ordered ZnS$_{0.2}$Te$_{0.8}$ in I-4m2, #119 | DFT-PBEsol | B$_0$: 54 GPa
In$_2$Al$_5$As$_5$Sb$_2$ in R3m, #160 | DFT-HSE06 | calculated E$_g$: 1.19 eV
Ra$_2$LaMoO$_6$ in Fm-3m, #225, (001) plane strained biaxially by -1% | DFT-PBEsol (remark: without LO-TO splitting) | ω$_{max}$(Γ): 769 1/cm
Rb$_2$SrSe$_2$O$_8$ in R-3m, #166 | WC | conduction-band effective mass: 0.53 mₑ
ScPdSn in P6$_3$mc, #186 | DFT-r2SCAN | E$_{form}$: -0.87 eV per atom
ordered AlAs$_{0.5}$Sb$_{0.5}$ in P3m1, #156, (0001) plane strained biaxially by +1% | MACE-MPA-0 (machine-learned potential) | atomic volume: 26.7 Å³ per atom
ErTlSe$_2$ in R-3m, #166 | DFT-PBEsol | ρ: 8.040 g/cm^3 | average distance from each atom to its closest neighbor: 2.934 angstrom | unit-cell edge length a: 4.129 angstrom | c-axis lattice parameter: 22.23 angstrom | ⟨d⟩ from the Er site to its 6 NNs: 2.839 angstrom [experiment: a = 4.107 Å (powder XRD); ErTlSe2 (monoclinic): density 7.56 g/cm³ (X-ray)]
Ca$_4$Au$_2$BiP in P2/m, #10 | DFT-r2SCAN | lowest optical phonon frequency at Γ (imaginary shown as negative): 31.14 1/cm
MgScPdZn in Imm2, #44 | DFT-PBEsol | DOS within ~0.4 eV of E$_F$: 0.581 states/eV per atom | ΔE$_{mix}$ vs. Fm-3m Sc$_2$PdZn and Fm-3m Mg$_2$PdZn: -36.16 meV/atom
KVBr$_6$ in C2/m, #12 | DFT-r2SCAN (remark: without LO-TO splitting) | ω$_{max}$(Γ): 249 1/cm
Pd2Cu2Sn in I4mm, on the lattice of Au2Cu2Sn | DFT (LDA) | DOS within ~0.2 eV of E$_F$: 0.400 states/eV per atom
BaNi2Sn2O7 in I4/mmm | DFT-PBEsol (remark: not the ground state) | DOS within ~0.4 eV of E$_F$: 0.168 states/eV per atom | spin polarisation of the electronic states near the Fermi level: -11.36 % | Voigt–Reuss–Hill shear modulus: 77.21 GPa | E$_{Hill}$: 198.8 GPa | stiffness matrix element C11: 290.3 GPa | stiffness matrix element C12: 102.4 GPa
CNH$_6$F in R3m, #160 | HSE06+D3 | atomic volume: 8.2 Å³ per atom
CuSnSbTe in R3m | PET-MAD-S 1.6 (machine-learned potential) | Voigt–Reuss–Hill shear modulus: 18.20 GPa | E$_{Hill}$: 48.29 GPa | stiffness matrix element C11: 76.12 GPa | stiffness matrix element C12: 32.24 GPa | stiffness matrix element C13: 28.99 GPa | stiffness matrix element C33: 86.18 GPa
ZnIr2Sn2 in C2/m | DFT-HSE06 | calculated E$_g$: 0.00 eV
Ta$_2$Nb$_2$VN$_5$ in P-6m2, #187 | PET-OMat-S (machine-learned potential) | Voigt–Reuss–Hill shear modulus: 211.4 GPa | E$_{Hill}$: 521.0 GPa | stiffness matrix element C11: 605.6 GPa | stiffness matrix element C12: 180.3 GPa | stiffness matrix element C13: 146.5 GPa | stiffness matrix element C33: 767.0 GPa
MgMoRuIr in F-43m, #216 | DFT-PBEsol | lowest optical phonon frequency at Γ (imaginary shown as negative): 138.2 1/cm
ordered In$_{0.5}$Al$_{0.5}$P in R3m, #160 | DFT-HSE06 | lowest optical phonon frequency at Γ (imaginary shown as negative): 50.66 1/cm
RbBrF$_2$ in P6$_3$/mmc, #194 | DFT-PBEsol | calculated lowest direct bandgap: 2.812 eV
Hf3Se4Te2 in P-3m1 | r2SCAN+D3(BJ) | E$_{form}$: -1.35 eV per atom
KInS in P2$_1$/m, #11, (001) plane strained biaxially by +2% | DFT-HSE06 | calculated lowest direct bandgap: 1.890 eV
In2PdClBr3 in Amm2 | BLYP | orientationally averaged effective hole mass (harmonic average): 0.578 mₑ
wurtzite CdS, +1.5% [0001]/[1-100] shear strain | DFT-r2SCAN | energy difference ΔE with respect to the unstrained lattice: 0.261 meV/atom | σ$_{shear}$: 0.219 GPa
PbGe$_2$Si$_3$N$_8$ in R-3m, #166 | DFT-r2SCAN | ρ: 6.554 g/cm^3 | average distance from each atom to its closest neighbor: 1.915 angstrom | unit-cell edge length a: 5.745 angstrom | c-axis lattice parameter: 14.59 angstrom | ⟨d⟩ from the Pb site to its 6 NNs: 2.150 angstrom